Calculated properties

Formula; Symmetry; Method; Remark; Result; lab value
Y2Zr2GeSi; P4mm; DFT-LDA; -; volume 21.6 Å³ per atom; -
NiYScSiO6; R3; DFT (r2SCAN); -; electron effective mass 5.86 electron masses; -
RuCu3; P-6m2; DFT-LDA; doubtful; mean Fermi velocity 4.584 10⁵ m/s; -
Ba4Zn3AgGe4; I-42m; optB88-vdW; -; volume 26.8 Å³ per atom; -
Hf2PtPd; Cmmm; MACE-MPA-0 (machine-learned potential); -; "shear modulus (Hill average) 34.18 GPa; Young's modulus (Hill average) 95.48 GPa; Poisson's ratio (Hill average) 0.397; longitudinal speed of sound in a polycrystal 3.668 km/s; transverse speed of sound in a polycrystal 1.517 km/s; elastic Debye temperature 193.6 K"; -
Ru3RhAl4; Cmmm; DFT-LDA; -; volume 12.9 Å³ per atom; -
BiSb3Ge2O10; P1; MACE-MPA-0 (machine-learned potential); -; volume 15.6 Å³ per atom; -
HfPd; P4/nmm; SOGGA; -; formation energy -0.63 eV per atom; HfPd (Cmcm): formation enthalpy = -134.8 kJ/mol (high-temperature mixing calorimetry at 1400 K)